Computed values

| crystal | symmetry | system | method | remark | result | experiment |
|---|---|---|---|---|---|---|
| hexagonal HfRu5N6 | #187 | - | MACE-MPA-0 (machine-learned potential) | doubtful: it relaxed to a cell whose proportions differ from the given one's by over 8%; without LO-TO splitting | highest-frequency Γ mode without LO–TO splitting 871 cm^-1 | - |
| AlB2-type TiB2 | #191 | - | DFT (LDA) | - | density of states N(E) averaged over approximately EF ± 0.2 eV 0.142 states/eV per atom | - |
| tetragonal VFe2Sn | #139 | +1.5% (100) biaxial strain, out-of-plane dimension fixed | DFT-PBE | - | total magnetic moment per atom 0.0 μB/atom | - |
| Ge3SiC | R3m | -2% uniaxial strain along [0001] | PET-OMat-S (machine-learned potential) | - | average volume per atom 18 Å³/atom | - |
| rhombohedral ordered Al0.75Ga0.25As | #160 | - | PBE+D3(BJ) | doubtful: it includes the strain energy of another functional's geometry | formation energy from the elements -0.4 eV per atom | - |
| rhombohedral Li2BiNbO6 | #146 | - | PET-OMAD-S (machine-learned potential) | - | lowest zone-center optical phonon frequency (negative if imaginary) 134.1 cm^-1 | - |
| trigonal Mo3ReS5Se3 | #156 | +1.6% (0001) biaxial strain | PBE+D3(BJ) | - | maximum local spin moment 0.393 μ_B; E_strain 5.458 meV per atom; mean in-plane stress (negative in compression) 3.223 GPa | - |
| orthorhombic LaCo5 | #66 | - | DFT (LDA) | doubtful | density of states N(E) averaged over approximately EF ± 0.4 eV 1.532 states/eV per atom; degree of spin polarisation around EF -46.97 % | - |
| trigonal SnPt3SSe7 | #156 | - | DFT (LDA) | - | density of states N(E) averaged over approximately EF ± 0.4 eV 0.235 states/eV per atom | - |
| gamma-CuI | #216 | at 2 GPa | DFT-PBE | - | a-axis lattice constant 5.988 angstrom; density ρ 5.892 g/cm3; mean nearest-neighbour (NN) spacing 2.593 angstrom; shortest I–neighbor distance in the first coordination shell 2.593 angstrom; d_max from I to its first coordination shell 2.593 angstrom; relative volume change -4.450 % | CuI (cF8, F-43m) at ambient pressure: a = 6.04 Å; CuI (marshite, F-43m) at ambient pressure: density = 5.63 g/cm³ |
| InGaSeTe | R3m | +1% biaxial strain in the (0001) plane | B3LYP | doubtful: the step to a band edge, which was taken from another method's bands, may not hold here | calculated bandgap energy 0.3 eV | - |
| hexagonal GaCrP | #189 | - | PET-OMat-S (machine-learned potential) | - | bulk modulus K 146 GPa | - |
| rhombohedral Mg2Ni3Ga | #166 | +1.5% uniaxial deformation along [1-100] | DFT-PBEsol | - | mean ε_trans -0.349 % | - |
| low quartz (SiO2) | - | -1% (0001) biaxial strain | WC | - | average volume per atom 13 Å³/atom | unstrained SiO2 (P3121): volume = 12.58 Å³/atom (diffraction) |
| NiBNP | P-6m2 | - | DFT (LDA) | - | density of states N(E) averaged over approximately EF ± 0.2 eV 0.531 states/eV per atom | - |
| Fe2Co3Pt3 | P-4m2 | - | rSCAN | - | total magnetic moment per atom 1.6 μB/atom | - |